crystal  space group  case  functional  remark  result  measured
Cl18KNaNb6Sr  No. 146  -  hybrid DFT (HSE06)  -  calculated band gap 1.6 eV  -
La2Ni12P7  P-6  -  DFT (r2SCAN)  -  net magnetic moment μ 0.0 μB per atom  -
C2CsN5  No. 15  -  DFT (r2SCAN)  -  shear modulus 6 GPa; Young's modulus 17 GPa  -
chalcopyrite As2SnZn  -  -  HSEsol  -  volume per atom 25 Å^3/atom  volume 25.04 Å³/atom (diffraction)
Pd4W  No. 166  -  r2SCAN+rVV10  -  ρ 13.62 g/cm3; ΔE vs. competing phases 104 meV per atom; atomization energy per atom 5.23 eV atom⁻¹; Fermi-level density of states 1.06 per eV per atom  -
AlCo2Si2  No. 164  -  DFT (r2SCAN)  -  shear modulus 113 GPa; Young's modulus 285 GPa  -
NaBa3Mg8(PO4)8  P-1  -  r2SCAN0  the magnetic order is undecided  net magnetic moment μ 0.0 μB per atom  -
α-Al2O3  R-3c  (11-23) surface  r2SCAN+rVV10  -  surface energy per unit area 2.4 J m⁻²  Al2O3 (R-3c): mean surface energy 1 J/m² (from equilibrium with liquid nickel, sessile drop)
Sr6Nb7O21  R-3  neutral O vacancy  DFT (r2SCAN)  -  M_tot(with vacancy) − M_tot(pristine) 0.00 Bohr magnetons  -
Ba2Pt3  No. 64  -  DFT (r2SCAN)  -  volume per atom 25 Å^3/atom  -
BiFO6Ta2  No. 74  (110) facet  HSE06, as a correction to r2SCAN+rVV10  the crystal distorts in a learned potential  HSE06 ionization potential 8.09 eV; electron affinity χ calculated with HSE06 4.29 eV  -
TaWB  Cmcm  -  DFT (r2SCAN)  -  K0 309 GPa  -
LuMnSn2  No. 55  (001) facet  DFT (r2SCAN)  on (001), next to Lu and Mn  energy of dissociatively adsorbed H2O with adjacent fragments, using the r²SCAN functional -2.61 eV  -
Ag3LiO2  No. 72  -  hybrid DFT (HSE06)  -  net magnetic moment μ 0.0 μB per atom  -
AlNOZn  No. 26  -  DFT (r2SCAN)  -  volume per atom 11 Å^3/atom  -
NiScY2  No. 62  -  DFT (r2SCAN)  -  K0 57 GPa  -
clinopyroxene Ge2MnO6Sr  -  -  r2SCAN+U  -  calculated band gap 2.0 eV  band gap 3.39 eV (powder, diffuse reflectance)
Sm3GaO6  Cmc21  neutral O vacancy, O-rich  DFT (r2SCAN)  -  formation enthalpy 5.1 eV  -
CdCu2SSe3Si  No. 8  -  hybrid DFT (HSE06)  -  calculated smallest direct band-gap energy Eg,dir 1.69 eV; calculated electronic band gap Eg with SOC included 1.64 eV  -
CuAu-ordered GaAlAs2  P-4m2  -  the study of doping limits (r2SCAN+rVV10, against HSE06's band edges)  -  n-type doping limit below the conduction band minimum -0.23 eV; VBM-referenced Fermi energy at the hole-doping limit -0.51 eV; lower of the n-type and p-type doping limits -0.51 eV  -
Pt3Ag2  R-3m  -  BEEF-vdW  -  volume per atom 17 Å^3/atom  -
AsIn2Pd3  No. 63  -  DFT (r2SCAN)  -  K0 118 GPa  -
orthorhombic CdCu2GeS4  -  -  hybrid DFT (HSE06)  -  volume per atom 20 Å^3/atom  volume 19.85 Å³/atom (diffraction)
OF2  Pnma  -  HSE06+D3  -  calculated smallest direct band-gap energy Eg,dir 6.27 eV; ρ 1.74 g/cm3; ΔE vs. competing phases 75 meV per atom  -
InNb5  No. 12  (11-1) facet  DFT (r2SCAN)  -  work function Φ 3.6 eV  -
Ca7CdO16Zn8  No. 8  -  r2SCANh  -  net magnetic moment μ 0.0 μB per atom  -
C2Ca-I  -  -  B3LYP  -  calculated band gap 3.4 eV  -
Cu2O4Si  No. 141  -  DFT (r2SCAN)  -  volume per atom 11 Å^3/atom  -
ordered Zr0.5Ti0.5N  No. 123  -  DFT (r2SCAN)  -  volume per atom 11 Å^3/atom  -
Co4Pt  No. 87  -  r2SCAN+rVV10  -  shear modulus 87 GPa; Young's modulus 230 GPa  -
Pu4Ru7Ge6  Im-3m  (211) surface  RPBE  -  RPBE adsorption energy of H -0.46 eV  -
C23ClV36  No. 25  spin polarization neglected  DFT (r2SCAN)  -  ρ 6.04 g/cm3; atomization energy per atom 6.30 eV atom⁻¹; Fermi-level density of states 0.459 per eV per atom  -